Computed values

formula  space group  system  experiment  method  remark  result
brookite TiO2  -  biaxially strained by +0.75% in the (001) plane  unstrained TiO2 (Pbca): volume 10.72 Å³/atom (diffraction)  GFN1-xTB (tight binding)  -  volume 10 A^3/atom
Ba3 Fe1 Mn2 O9  P3m1, No. 156  biaxially strained by -0.75% in the (0001) plane  -  PBEsol+DMFT  -  calculated Eg 0.0 eV
In2GaBN4  R3m  -  -  PET-OMAD-S (machine-learned potential)  -  E_form 0.0 eV per atom
Hg2Mn2SeTe3  P3m1  -  -  MACE-MPA-0 (machine-learned potential)  -  volume 34 A^3/atom
B2 Ga1 In1 N4  I-42m, No. 121  -  -  PBEsol  -  CBM effective mass 0.28 m_0
Au2 Bi2 In1  P63/mmc, No. 194  under 6 GPa pressure  -  BLYP  -  density of electronic states g(E) within roughly 0.2 eV on either side of the Fermi level 0.339 states/eV per atom
Ac4 Ge1 I4 Si1  P2/m, No. 10  -  -  B1WC  -  calculated smallest direct gap 0.961 eV
WPtNi4Si6  P4mm  -  -  HSE06  doubtful: it includes the strain energy of another functional's geometry  E_form -0.4 eV per atom
Ge1 N8 Si4 Zr1  I-4, No. 82  -  -  PBEsol  -  frequency of the lowest Γ-point optical mode (negative values denote imaginary frequencies) 22.33 cm^-1
Cu1 Pt2 Zn1  Cmmm, No. 65  -  -  PBEsol  -  volume 14 A^3/atom
Pt1 Te6 V1 Zr1  Cm, No. 8  -  -  HSE06  -  density of electronic states g(E) within roughly 0.2 eV on either side of the Fermi level 0.215 states/eV per atom; spin polarisation of the electronic states near the Fermi level 4.08 %; largest on-site spin moment 1.899 Bohr magnetons
La1 P1 Sb1 Y1  R3m, No. 160  -  -  HSE06  -  density of electronic states g(E) within roughly 0.2 eV on either side of the Fermi level 0.097 states/eV per atom; Voigt–Reuss–Hill shear modulus 43.17 GPa; modulus of elasticity (Hill average) 107.4 GPa; c11 120.4 GPa; c12 36.90 GPa; c13 49.63 GPa